First-principles data

According to r2SCAN meta-GGA, Eu3V2O7 (I4/mmm) has a maximum local magnetic moment of 6.61 Bohr magnetons, a magnetization of 1.37 T and an absolute spin polarisation at the Fermi level of 61 %.
At the r2SCAN meta-GGA level, Fe5N4 (R3m) shows a total magnetic moment per atom of 0.00 μB/atom.
According to r²SCAN+U, MnSO3F2 (Cc) has an average volume per atom of 14.3 Å³/atom.
At the r²SCAN with independent particles and G0W0's gap level, YTh2SiN5 (P4/ncc) (gap: G0W0, wavelength: 589, thickness: 500) shows a variation of the optical absorption onset with polarisation of 0.33 eV, a linear absorption coefficient at a wavelength of 589 nm of 0.00 per μm, a theoretical maximum solar cell efficiency for a film 500 nm thick of 3.3 %, an electronic contribution to the relative permittivity at the independent-particle level of 6.74 and an Abbe no. of 15.3.
According to r2SCAN meta-GGA, Sr3Fe2O7 (I4/mmm) has a bulk modulus B of 139 GPa.
At the HSE06+D3 level, SnF2 (Fdd2) shows a ΔHf of -2.24 eV per atom. Experiment gives SnF2 (monoclinic, C2/c) a formation enthalpy of -649 kJ/mol.
According to r2SCAN meta-GGA, inverse spinel NiFe2O4 (Imma) has an exchange splitting of the conduction band minimum of 0.92 eV.
At the HSE06 hybrid DFT level, KTlF4 (I4_1/a) shows a calculated lowest direct bandgap of 4.52 eV.
At the r²SCAN+rVV10 level, Co2I3Cl (C2) shows a density of 4.52 g/cm3, a ΔE vs. competing phases of 14 meV/atom and a cohesive energy (E_coh) of 3.05 eV per atom.
At the r2SCAN meta-GGA level, BaBi2O4 (C2/m) shows a density of 8.54 g/cm3, a ΔE vs. competing phases of 180 meV/atom and a cohesive energy (E_coh) of 4.22 eV per atom.
At the r²SCAN+rVV10 level, Cs2NaCeCl6 (Fm-3m) shows a ΔHf of -2.50 eV per atom. When Cs2NaCeCl6 (Fm-3m) is measured, the formation enthalpy is -2389 kJ/mol (ideal cryolite (elpasolite), cubic, single crystal, 298 K, solution calorimetry with thermochemical cycle).
According to DFT (PBE), LaGaN2 (P21/c) has an average volume per atom of 15.6 Å³/atom.
At the r²SCAN+U level, Mn2OF3 (Cmcm) shows a ΔHf of -2.64 eV per atom.
According to DFT-LDA, Ba2Hg2O3I2 (C2/m) has an average volume per atom of 24.6 Å³/atom.
At the r²SCAN+U+rVV10 level, Mg4NiO4(OH)2 (P-3m1) shows a density of 3.73 g/cm3 and a ΔE vs. competing phases of 24 meV/atom.
According to r²SCAN with independent particles and HSE06's gap, at long wavelengths, Na5VO4(SO4) (P2_1) (gap: HSE06, wavelength: 589, thickness: 500) has a long-wavelength refractive index (IPA) of 1.58 and a zero-frequency birefringence at the independent-particle level of 0.009.
According to r2SCAN meta-GGA, CsCd3ScS5 (R3m) has an average volume per atom of 25.7 Å³/atom.
At the DFT (PBE) level, NbAs (I4_1md) shows an average volume per atom of 17.7 Å³/atom. As measured, it has a volume of 17.39 Å³/atom (diffraction).
At the r²SCAN+rVV10 level, Ba2ThTe4 (Cmmm) shows a total magnetic moment per atom of 0.00 μB/atom.
According to r2SCAN meta-GGA, Nb2Co3Be12Ga2 (R-3m) has a ΔHf of -0.17 eV per atom.
According to r2SCAN meta-GGA, SrZnBi2 (I4/mmm) has a ΔHf of -0.53 eV per atom.
According to r²SCAN+rVV10, KCaBi (P4/nmm) has a total magnetic moment per atom of 0.00 μB/atom.
According to DD-r²SCANH with spin-orbit coupling, K3UO2F5 (I4_1/a) has an Eg^dir − Eg (DD-r2SCANH) of 0.00 eV.
According to AFQMC on cohesion (against r²SCAN), KNa2Sb (Fm-3m) has a cohesive energy correction ΔE_coh from AFQMC of 0.05 eV per atom.
According to HSE06 hybrid DFT, LuBiO2Se (Cmcm) has a calculated band gap of 2.08 eV.
At the r²SCAN+U+rVV10 level, hematite (Fe2O3) shows a calculated lowest direct bandgap of 2.46 eV. In the lab, it shows a smallest direct gap of 2.58 eV (corundum, photoelectrochemical spectral response).
According to r²SCAN+rVV10, SrBiO2I (P21/m) has an average volume per atom of 24.6 Å³/atom. In the lab, SrBiO2I (Cmcm) shows a volume of 22.80 Å³/atom (diffraction).
According to r2SCAN meta-GGA, Mg5CdPb3 (P3m1) has a ΔHf of -0.12 eV per atom.
At the r2SCAN meta-GGA level, BaAg2CuV2O8 (P-1) shows a calculated band gap of 1.03 eV.
According to r2SCAN meta-GGA, RbK2As (Fm-3m) has an average volume per atom of 33.8 Å³/atom.
At the r²SCAN+rVV10 level, Pb2In2Sb2Te3 (R-3m) shows a total magnetic moment per atom of 0.00 μB/atom.
At the DFT (PBE) level, Ce3CuZn2Al3 (P-62m) shows a ΔHf of -0.33 eV per atom.